{"formula": "diamond (C)", "xc": "LDA", "average volume per atom [Å³ per atom]": 6, "experiment": "volume = 5.67 Å³/atom (323 K, diffraction)"}